First-principles data

1. rock-salt sodium bromide (space group Fm-3m, No. 225): PBE+D3(BJ) volume per atom 25.7 Å^3/atom [experiment: volume 26.65 Å³/atom (305 K, diffraction)]
2. Sn2Ir (space group Fm-3m, No. 225), at 1 GPa: optB88-vdW volume per atom 22.1 Å^3/atom [experiment: Sn2Ir (Fm-3m) at ambient pressure: volume 21.22 Å³/atom (diffraction)]
3. MoTaS4 (space group P-6m2, No. 187): r²SCAN+rVV10 volume per atom 18.8 Å^3/atom
4. ZnTe (space group P6422), +1.5% biaxial strain in the (0001) plane: DFT (PBEsol) volume per atom 25.6 Å^3/atom [experiment: unstrained ZnTe (F-43m): volume 28.22 Å³/atom (diffraction)]
5. InSc2 (space group P6_3/mmc, No. 194), -1.2% biaxial strain in the (10-10) plane: WC volume per atom 22.1 Å^3/atom
6. LaPbAlNbO6 (space group F-43m), -3% biaxial strain in the (001) plane: PET-MAD-S 1.6 (machine-learned potential) volume per atom 11.6 Å^3/atom
7. B2NSb (space group P-6m2, No. 187): DFT-LDA volume per atom 14.3 Å^3/atom
8. ordered MgS0.25Se0.75 (space group R3m, No. 160): PET-OMat-S (machine-learned potential) volume per atom 26.0 Å^3/atom
9. LiAgClBr (space group P4/mmm): MACE-MPA-0 (machine-learned potential) volume per atom 22.2 Å^3/atom
10. BaSO4 (space group F-43m): DFT (PBEsol) volume per atom 15.9 Å^3/atom [experiment: BaSO4 (Pnma): volume 14.45 Å³/atom (diffraction)]
11. Ni3Co (space group Cmmm, No. 65), -1% biaxial strain in the (001) plane: MACE-MPA-0 (machine-learned potential) volume per atom 10.8 Å^3/atom
12. Hg2O (mercury(I) oxide) (space group Pn-3m, No. 224): DFT (PBEsol) volume per atom 22.8 Å^3/atom
13. ordered Ge0.25Si0.75O2 (space group P312, No. 149): DFT (PBE) volume per atom 16.7 Å^3/atom
14. SnHfSi2O8 (space group I-4m2, No. 119), -3.6% biaxial strain in the (001) plane: DFT (PBEsol) volume per atom 10.2 Å^3/atom
15. ordered Sn0.5Ge0.5 (space group P6_3/mmc, No. 194): SevenNet-0 (machine-learned potential) volume per atom 25.4 Å^3/atom
16. NiAs-type manganese selenide, +1% uniaxial strain along [1-100]: DFT (PBE) volume per atom 19.3 Å^3/atom [experiment: unstrained MnSe (P63mc): volume 24.70 Å³/atom (diffraction)]